crystal  space group  system  functional  remark  result  observed
ZrSnS2Se2  Pm  As substituting for Se (next to 2 Sn and 1 Zr), 1 in 8  DFT (PBE)  doubtful  net spin magnetic moment per cell 0.189 μ_B; largest local spin magnetic moment μ_spin 0.099 μ_B  -
Ga₄SeS₃  No. 8  -  rev-vdW-DF2  -  orientationally averaged effective hole mass (harmonic average) 0.360 mₑ  -
MgCdZnTe₃  No. 156  -  DFT (PBE)  -  effective mass of electrons 0.09 mₑ  -
calcite-type GaBO₃  -  neutral interstitial H (Hᵢ), 40-atom simulation cell, with respect to the elemental phases  DFT (PBE)  doubtful: it includes the strain energy of another functional's geometry  E_form 3.30 eV  -
Cd₂SSe(112̄0) surface  No. 160  film 4.3 angstroms in thickness  DFT (PBE)  -  average distance from each atom to its closest neighbor 2.511 angstrom; height difference between the highest and lowest nuclei in the film 2.723 angstrom; separation of the closest pair of atoms 2.475 angstrom  -
PdPt₃Ge₂Si₂  No. 6  -  DFT (PBEsol)  doubtful: it includes the strain energy of another functional's geometry  mixing energy relative to Pt₂GeSi and Pd₂GeSi in the Pmc21 structure -3.175 meV atom⁻¹  -
NbPdSi  No. 62  -  r2SCAN meta-GGA  -  electronic DOS in a window of about ±0.4 eV centered on the Fermi energy 0.526 states/eV per atom  -
NbWS₂Se₂  No. 25  Cl-for-Se substitution (Cl_Se) (next to 1 Nb and 2 W), doped with 25% chlorine  optB88-vdW  doubtful  electronic DOS in a window of about ±0.4 eV centered on the Fermi energy 0.261 states/eV per atom  -
Hf₃Ge₃N₈  No. 44  -  HSE06@PBE  -  calculated largest E_g near the Fermi energy 1.958 eV; calculated E_LUMO − E_HOMO 1.958 eV  -
WTe2  Pmn21  sheet, 2 layers  r2SCAN+rVV10  -  WF 4.55 eV  WTe2 (Pmn21): work function = 4.9 eV ((001) face, laser ARPES)
HfZr₃O₈  No. 115  -  vdW-DF-cx  -  calculated largest E_g near the Fermi energy 4.039 eV; calculated E_LUMO − E_HOMO 4.039 eV  -
CrMnTe₂  No. 164  -  DFT (PBE)  -  electronic DOS in a window of about ±0.2 eV centered on the Fermi energy 0.600 states/eV per atom; mean Fermi speed 3.521 10⁵ m/s; degree of spin polarisation around E_F 9.03 %; largest local spin magnetic moment μ_spin 3.891 μ_B  -
HfZr₂CN₂  No. 164  -  DFT (PBEsol)  -  elastic tensor component C33 445.4 GPa; elastic tensor component C44 197.6 GPa; Voigt-Reuss-Hill Poisson ratio ν_VRH 0.223; speed of sound (longitudinal, polycrystalline) 7.290 km s⁻¹; polycrystalline transverse sound velocity 4.354 km s⁻¹; elastic Debye temperature θ_D 626.7 K  -
Li₂GeO₃(100) surface  No. 36  film 4.8 angstroms in thickness  r2SCAN meta-GGA  -  electron affinity χ 1.88 eV  -
Zr₄WC₅  No. 166  neutral interstitial Zr (Zrᵢ), 30-atom simulation cell, with respect to the elemental phases  DFT (PBE)  -  E_form 6.58 eV  -
In₂GaSb₂As(010) surface  No. 8  film 9.0 angstroms in thickness  PBE+D3(BJ)  -  calculated energy band gap 0.89 eV  -
Co₉S₈  No. 139  neutral S vacancy defect (v_S) (4-fold site), supercell of 34 atoms, under sulfur-rich conditions  MACE-MPA-0 (machine-learned potential)  -  E_form 3.07 eV  -
In3GaP4  P-43m  -  DFT (PBE)  -  mixing energy relative to InP and GaP in the F4̄3m structure 13.80 meV atom⁻¹  -
SiSn(0001) surface  No. 194  H-terminated 20.7 Å slab  HSE06@PBE  -  electron affinity χ 3.80 eV  -
BaZnPF  No. 129  neutral F vacancy defect (v_F), calculated in a cell of 32 atoms  DFT (PBE)  -  mean outward relaxation of the nearest neighbours around the defect -0.010 angstrom; maximum displacement of a host atom from its unrelaxed position 0.203 angstrom  -
Hf₄Nb₂C₃N₃  No. 6  -  DFT (PBEsol)  -  unit-cell edge length a 5.539 angstrom; b-axis lattice constant 3.189 angstrom; c-axis length 7.761 angstrom  -
W₂Mo₂S₅Se₃  No. 8  atomically thin sheet, layer count 2  HSE06@PBE  -  calculated energy band gap 1.71 eV  -
MgSiO3  Imm2  Al substituting for Si (site 1 of 2), 1 in 6  DFT (PBEsol)  doubtful: it includes the strain energy of another functional's geometry  ΔE_sub 1.42 eV  -
Ga6Te3SeS2  -  sheet  DFT (PBE)  -  average distance from each atom to its closest neighbor 2.481 angstrom; thickness between the outermost atoms 5.203 angstrom; unit-cell edge length a 3.933 angstrom; b-axis lattice constant 23.00 angstrom; mean nearest-neighbour (NN) distance of selenium for a coordination number of 3 2.518 angstrom; mean nearest-neighbour (NN) distance of sulfur for a coordination number of 3 2.414 angstrom  -
CsFe₂As₂(101) surface  No. 139  film 3.6 angstroms in thickness  DFT (PBE)  -  WF 4.02 eV  CsFe2As2 (122-type iron arsenide, I4/mmm): work function = 1.3 eV ((001) face, photoemission spectroscopy)
Sc₃In₂N₅(010) surface  No. 71  film 4.6 angstroms in thickness  DFT (PBEsol)  -  surface energy σ 1.04 J/m²  -
Mg3Sn  P63/mmc  (0001) surface, 10.3 Å film  DFT (PBEsol)  -  electronic DOS in a window of about ±0.2 eV centered on the Fermi energy 0.361 states/eV per atom  -
AlSb  -  (100)-oriented slab, thickness ~14 Å, P replacing the outermost Sb atoms  DFT-LDA  -  WF 4.54 eV  -
Pb₂Sn₄Se₃Te₃(110) surface  No. 10  film 7.6 angstroms in thickness  SevenNet-0 (machine-learned potential)  -  surface energy σ 0.21 J/m²  -
Ta₂AsP(010) surface  No. 44  film 8.5 angstroms in thickness  DFT (PBE)  -  surface energy σ 2.56 J/m²  -
Rb2FCl  P4/mbm  -  revPBE+D3(BJ)  -  calculated energy band gap 4.67 eV  -
KLi₂PS₄(100) surface  No. 121  film 16.3 angstroms in thickness  HSE06@PBE  -  calculated smallest direct gap 3.482 eV  -